Crystal; Symmetry; Case; Theory; Remark; Calculated bandgap [eV]; measured
C14H6Br2O2; P-1; at p = 4 GPa; r²SCANh; -; 1.73; -
AsCF5N2OSe2; P21/c; -; HSE06+D3; -; 3.29; -
Ra2SrAl2As4; C2/m; -; PBEsol; -; 0.17; -
Al2Hf2O7; C2/m; -; GW (G₀W₀@HSE06); -; 5.94; -
C8H4As2; P21/c; -; HSE06+D3; -; 2.31; -
Al2TaNbO8; Cm; -2% biaxial strain in the (100) plane; PBEsol; -; 3.79; -
O7P2Zn2; P21/c; -; r²SCAN0; -; 7.19; -
AgSe; I4/m; -1.2% uniaxial strain along [001]; HSE06; -; 0.00; -
Be4FeSn; F-43m; -; BEEF-vdW; doubtful: the gap is so narrow that the bands may be crossed or inverted; 0.14; -
In2Te3; Cmc21; +1% (001) biaxial strain, out-of-plane dimension fixed; HSE12; -; 1.00; unstrained In2Te3 (α, F-43m): band gap 1.1 eV (298 K)
Ag3As2O8Sc; C2/m; biaxial ε∥ = +0.8%, (100) plane; HSE06; -; 2.69; -
COSe; R3m; +4.5% (10-10) biaxial strain, out-of-plane dimension fixed; rVV10; -; 3.73; -
CaIn2Te4; I422; biaxial ε∥ = -3%, (001) plane; HSE06; -; 1.36; -
orthorhombic tridymite (O2Si); C2221; [001]–[100] shear strain: +5.4%; HSE06; -; 7.36; unstrained O2Si (α-quartz, P3121): band gap 8.9 eV
Cu2GeS3; Imm2; biaxial ε∥ = +1.5%, (001) plane; PBEsol+D3(BJ); -; 0.00; unstrained Cu2GeS3 (Cc): band gap 1.65 eV (powder, 295 K, quantum-efficiency edge)
CsAs4N3O6; P6/mmm; +3.6% shear strain between [1-100] and [11-20]; r2SCAN; -; 3.15; -
Cd4MnPd5; P4/mmm; in the ferromagnetic phase; HSE06; -; 0.00; -
Ir3MoTa4; I4/mmm; with the lattice vectors of Zr4MoIr3; r2SCAN; -; 0.00; -
AuNi2Zn; P4/mmm; -; LDA (VWN); -; 0.00; -
Zn7HgSe7Te; P3m1; -; HSE06; -; 1.11; -
Cu4ZnZr; F-43m; -; r²SCAN-L; -; 0.00; -
C10H8N2S2; P21/c; at p = 0.5 GPa; LC-ωPBE; -; 8.47; -
TaPt2S2Se4; P3m1; on the lattice of TaSn2S2Se4; HSE06; -; 0.00; -
MnRu3Sc2; P-3m1; -; PBEsol+DMFT; -; 0.00; -
Ge4InNi3Y2; P-4m2; -; HSE06; -; 0.00; -
CaN2Si; P4/nmm; -; LDA; -; 0.35; CaN2Si (orthorhombic, Pbca): optical gap 4.16 eV (powder, diffuse reflection spectrum)
2H-Se2W; P63/mmc; [1-100]–[11-20] shear strain: +2.25%; HSE06; -; 1.48; unstrained Se2W (P63/mmc): band gap 1.2 eV (indirect)
C10H15N3O8; P1; at 2 GPa; DD-RSH-CAM; -; 7.82; -
AgAuLi2P4; P1; -; HSE06; -; 0.67; -
CdMoO6Te; P-421m; +1% uniaxial strain parallel to [110]; PBE0; -; 5.04; unstrained CdMoO6Te (tetragonal, P-421m): band gap 3.59 eV
Br4Cu2KRb5; C2/m; -; DD-PBE0+SOC; -; 3.59; -
Fe3Pt; P2/m; -; r2SCAN; -; 0.00; -